Simulation summary

[r2SCAN] monoclinic AgGa2ZrO6 in P2_1/c, no. 14: cell volume per atom = 11.7 Å^3/atom
[r2SCAN] cubic GdCu3O3 in Im-3, no. 204: cell volume per atom = 13.6 Å^3/atom
[r2SCAN] trigonal NiPd5 in P-3m1, no. 164: shear modulus of elasticity = 65 GPa, Young's modulus E = 174 GPa
[an optimally tuned hybrid (PBE-based)] tetragonal SiO2 in I-42d, no. 122: calculated band gap indirectness (E_dir − E_g) from the optimally tuned hybrid = 0.00 eV, optimally tuned short-range exact-exchange fraction = 39.8 %, quadratic spread of the Wannier function used to tune the functional = 1.26 Å²
[r2SCAN] cubic Cs2LiAlF6 in Fm-3m, no. 225: calculated band gap E_g = 8.17 eV
[r2SCAN] hexagonal La3TiBi5 in P6_3/mcm, no. 193: total magnetic moment per atom = 0.00 μ_B/atom
[r2SCAN] ZnBeWMoN4 in P3m1: K_0 = 281 GPa
[rev-vdW-DF2] monoclinic ordered GeSe0.5S0.5 in P2_1/m, no. 11: cell volume per atom = 21.9 Å^3/atom
[diffusion Monte Carlo on cohesion (with LDA's fixed nodes)] Be4AlC2N in P63mc: diffusion Monte Carlo cohesive energy = 5.17 eV per atom
[r2SCAN] orthorhombic NaCaNi2Ti8N12 in Pmma, no. 51: mass density = 4.75 g/cc, energy relative to competing phases = 54 meV atom⁻¹, cohesion energy = 5.90 eV per atom, D(E_F) = 0.15 per eV per atom
[r2SCAN] gamma-P3N5 in Imm2, no. 44: K_0 = 146 GPa [experimental value: bulk modulus 130.3 GPa (powder, high-pressure XRD)]
[r2SCAN] cubic Cu3Si in Pm-3m, no. 221, no spin: mass density = 7.81 g/cc, cohesion energy = 4.13 eV per atom, D(E_F) = 0.269 per eV per atom
[r2SCAN] BeTl2GeSb4 in I-4: total magnetic moment per atom = 0.00 μ_B/atom
[r2SCAN] monoclinic CaCu4O3 in Pc, no. 7: total magnetic moment per atom = 0.00 μ_B/atom
[r2SCAN+rVV10] CaBi(AsO4)Cl2 in P-1: total magnetic moment per atom = 0.00 μ_B/atom
[r2SCAN+rVV10] monoclinic La2Pd2S5 in P2_1/m, no. 11: mass density = 5.47 g/cc, energy relative to competing phases = 157 meV atom⁻¹, cohesion energy = 5.10 eV per atom, D(E_F) = 0.37 per eV per atom
[r2SCAN] triclinic Cu3NbO4 in P-1, no. 2: mass density = 5.48 g/cc, energy relative to competing phases = 34 meV atom⁻¹, cohesion energy = 5.20 eV per atom
[r2SCAN] trigonal Nb2MoZn6 in P3m1, no. 156: mass density = 8.66 g/cc, energy relative to competing phases = -5 meV atom⁻¹, cohesion energy = 3.22 eV per atom, D(E_F) = 0.30 per eV per atom
[r2SCAN] monoclinic Ti4CN in P2_1/c, no. 14: shear modulus of elasticity = 128 GPa, Young's modulus E = 318 GPa
[r2SCAN] orthorhombic Ga2ReN3 in Cmc2_1, no. 36: E_form = -0.07 eV per atom
[r2SCAN] monoclinic ZnSi2O5 in Pc, no. 7: total magnetic moment per atom = 0.00 μ_B/atom
[r2SCAN] tetragonal TaIr2 in I4_1/amd, no. 141: shear modulus of elasticity = 148 GPa, Young's modulus E = 385 GPa
[r2SCAN] cubic Fe6GaGe in Fm-3m, no. 225: shear modulus of elasticity = 69 GPa, Young's modulus E = 180 GPa
[r2SCAN+rVV10] monoclinic NbNF2 in P2_1/c, no. 14: calculated difference between the minimum direct gap and the fundamental band gap of the freestanding monolayer = 0.17 eV, ionisation energy of a free-standing layer = 9.13 eV, vacuum level offset ΔE_vac between the two sides of an isolated layer = 0.00 eV, calculated band gap shift of the free-standing single layer relative to the bulk = -0.03 eV, net magnetic moment per unit area of a freestanding monolayer = 0 μB per nm²